DFT results

compound & symmetry & system & functional & remark & result & measured \\
\hline
LiYPtSi & F$\bar{4}$3m, cubic & - & DFT (r2SCAN) & - & lowest q = 0 optical phonon frequency ν$_{opt}$ (minus sign if imaginary) 133.1 1/cm & - \\
VHfS$_{3}$Se & P3m1, trigonal & - & rVV10 & - & heat of formation -1.22 eV/atom & - \\
BaZn$_{2}$AlSn & Fmm2, orthorhombic & - & DFT (r2SCAN) & - & DOS within ~0.4 eV of E$_{F}$ 0.330 states/eV per atom & - \\
Mg$_{6}$In$_{2}$C & P4/mmm, tetragonal & - & hybrid DFT (HSE06) & - & bulk elastic modulus 52 GPa & - \\
SrO (strontium monoxide) & Pm$\bar{3}$m, cubic & - & DFT-PBEsol & - & volume per atom 14.6 A^3/atom & SrO (Fm-3m): volume = 14.99 Å³/atom (diffraction) \\
Pd$_{2}$PtAl & P4/mmm, tetragonal & - & hybrid DFT (HSE06) & - & theoretical band-gap energy 0.00 eV & - \\
Li$_{2}$TlAlSe$_{4}$ & I$\bar{4}$, tetragonal & (001) plane strained biaxially by -3% & DFT-PBEsol & - & static dielectric constant ε$_{0}$ 10.7 & - \\
NbCu$_{5}$ & Cmmm, orthorhombic & - & DFT (r2SCAN) & - & lowest q = 0 optical phonon frequency ν$_{opt}$ (minus sign if imaginary) -41.86 1/cm & - \\
AgAl$_{2}$O$_{3}$I & Cm, monoclinic & - & optB88-vdW & - & heat of formation -2.11 eV/atom & - \\
Ga2Al2In3P7 & Imm2 & - & DFT-PBEsol & - & bulk elastic modulus 77 GPa & - \\
SbGaTe3 & P21/m & - & rVV10 & without LO-TO splitting & highest Γ-point phonon frequency 199 1/cm & - \\
ordered PtSi$_{0.25}$Ge$_{0.75}$ & Pmm2, orthorhombic & lattice fixed to that of Sn$_{4}$SiGe$_{3}$ & hybrid DFT (HSE06) & - & DOS within ~0.2 eV of E$_{F}$ 0.535 states/eV per atom & - \\
ordered In$_{0.5}$Al$_{0.5}$P & P$\bar{4}$m2, tetragonal & external pressure of 2 GPa & hybrid DFT (HSE06) & - & lowest q = 0 optical phonon frequency ν$_{opt}$ (minus sign if imaginary) 63.47 1/cm & - \\
Ti$_{2}$PtAl$_{3}$ & Cmmm, orthorhombic & - & HISS & without LO-TO splitting & highest Γ-point phonon frequency 373 1/cm & - \\
Y2BiO2 & I4/mmm & - & TM & - & heat of formation -2.80 eV/atom & - \\
CaPtSi & P4/nmm, tetragonal & - & SCAN & - & volume per atom 20.1 A^3/atom & - \\